First-principles data

| crystal | space group | method | calculated band gap [eV] | experiment |
|---|---|---|---|---|
| KCd4As3 | R-3m | DFT-HSE06 | 0.08 | - |
| mercury zinc iodide (HgZnI4) | P2_1/m, monoclinic | DFT-HSE06 | 2.41 | - |
| LiGa(CN2)2 | C222, orthorhombic | DFT-HSE06 | 4.85 | - |
| Y(CO3)(OH) | P2_12_12_1, orthorhombic | G0W0 with spin-orbit coupling | 8.75 | - |
| LiLaSnS4 | Ama2 | DFT-HSE06 | 3.47 | - |
| K2Zn(SeO3)2 | R-3m | DFT-HSE06 | 5.99 | - |
| RbLuS2 | R-3m | DFT-HSE06 | 3.27 | RbLuS2 (R-3m): band gap = 4.0 eV (doped, band edge in photoluminescence excitation) |
| CuBO2 | I-42d, tetragonal | DFT-HSE06 | 2.90 | - |
| RbMgSF | P6_3mc, hexagonal | DFT-HSE06 | 4.65 | - |
| SnGeS2 | Pmn21 | DFT-HSE06 | 1.20 | - |
| TiAuAl intermetallic | P6_3/mmc, hexagonal | r²SCAN+rVV10 | 0.00 | - |
| TiP2O6F2 | P-3m1 | DFT-HSE06 | 4.03 | - |